{"compound": "ZnBe3Se4", "space_group": "No. 215", "system": "at 12 GPa", "method": "GLLB-SC", "theoretical lowest direct bandgap [eV]": 3.953}
{"compound": "ordered Ba0.25Sr0.5Ca0.25O", "space_group": "No. 65", "system": "-0.8% biaxial strain in the (001) plane", "method": "HSE06", "theoretical lowest direct bandgap [eV]": 4.280}
{"compound": "SnSc2ZnN4", "space_group": "No. 82", "system": "on the lattice of ZnAl2SnN4", "method": "HISS", "theoretical lowest direct bandgap [eV]": 4.910}
{"compound": "Zn3BeTe4", "space_group": "No. 121", "system": "+1% biaxial strain in the (001) plane", "method": "HSE06", "theoretical lowest direct bandgap [eV]": 2.653}
{"compound": "Si3GeSn2", "space_group": "No. 156", "system": "-1.5% biaxial strain in the (0001) plane", "method": "HSE06", "theoretical lowest direct bandgap [eV]": 0.624, "strain energy per atom [meV atom⁻¹]": 6.147, "average in-plane normal stress (+ tensile, − compressive) [GPa]": -2.623}
{"compound": "ordered Mg0.5Zn0.5O", "space_group": "No. 65", "method": "LDA", "theoretical lowest direct bandgap [eV]": 2.030, "measured": "Mg0.5Zn0.5O (alloy, P63mc): band gap 4.5 eV (film)"}
{"compound": "AlTe (aluminum monotelluride)", "space_group": "No. 160", "system": "at 3 GPa", "method": "HSE06+D3(BJ)", "theoretical lowest direct bandgap [eV]": 2.544}
{"compound": "ordered GaP0.75As0.25", "space_group": "No. 156", "system": "+0.5% biaxial strain in the (11-20) plane", "method": "HISS", "theoretical lowest direct bandgap [eV]": 2.143}
{"compound": "TiCu4Te4", "space_group": "No. 121", "system": "at 2 GPa", "method": "WC+SOC", "theoretical lowest direct bandgap [eV]": 1.062}
{"compound": "SrSnTeO6", "space_group": "P312", "method": "PBEsol", "theoretical lowest direct bandgap [eV]": 2.921}
{"compound": "AcSBr", "space_group": "No. 129", "system": "+2.4% uniaxial strain along [001]", "method": "PBEsol", "theoretical lowest direct bandgap [eV]": 3.312}
{"compound": "AgSrSCl", "space_group": "No. 129", "system": "+2.4% uniaxial strain along [001], other dimensions held", "method": "LDA", "theoretical lowest direct bandgap [eV]": 0.958}
{"compound": "Mg2V2O7 (magnesium pyrovanadate)", "space_group": "No. 12", "method": "revM11", "theoretical lowest direct bandgap [eV]": 9.806}
{"compound": "ZnSiN2 (zinc silicon nitride)", "space_group": "No. 122", "system": "at 1.5 GPa", "method": "HSE06", "theoretical lowest direct bandgap [eV]": 4.782}
{"compound": "SnGeO4", "space_group": "I-4m2", "system": "-2.4% biaxial strain in the (001) plane", "method": "GW (G₀W₀@r2SCAN)", "theoretical lowest direct bandgap [eV]": 4.285}
{"compound": "Rb2Ca2SbBi", "space_group": "No. 99", "method": "HSE06", "theoretical lowest direct bandgap [eV]": 1.853}
{"compound": "GaAl4Sb5", "space_group": "I-4", "method": "evGW0@r2SCAN", "theoretical lowest direct bandgap [eV]": 2.198, "measured": "Al0.8Ga0.2Sb (alloy, F-43m): band gap 1.49 eV (300 K, cast ingot, p-type 8.6e17 to 2.8e18 cm-3, optical)"}
{"compound": "Ca2SeH2", "space_group": "P-3m1", "method": "r²SCAN", "theoretical lowest direct bandgap [eV]": 3.013}
{"compound": "MgAg2GeS4", "space_group": "P-42m", "system": "on the lattice of MgAg2SnS4", "method": "HSE06", "theoretical lowest direct bandgap [eV]": 1.832}
{"compound": "GaAuMg2Se4", "space_group": "No. 121", "system": "at 8 GPa", "method": "MN15", "theoretical lowest direct bandgap [eV]": 3.762}
{"compound": "Si2CN4", "space_group": "No. 41", "system": "-2.4% uniaxial strain along [100]", "method": "HISS", "theoretical lowest direct bandgap [eV]": 6.583, "strain energy per atom [meV atom⁻¹]": 3.780, "uniaxial stress σ (positive in tension) [GPa]": -3.851}
{"compound": "GaAl3PAs3", "space_group": "R3m", "method": "GW (G₀W₀@HSE06)", "theoretical lowest direct bandgap [eV]": 2.517}
{"compound": "Pt3HfS8", "space_group": "No. 164", "system": "-1.5% biaxial strain in the (0001) plane", "method": "HISS+SOC", "theoretical lowest direct bandgap [eV]": 2.311}
{"compound": "TaInSr2O6", "space_group": "No. 225", "method": "r²SCAN", "theoretical lowest direct bandgap [eV]": 4.904, "measured": "TaInSr2O6 (P21/c): band gap 3.84 eV (powder, diffuse reflectance)"}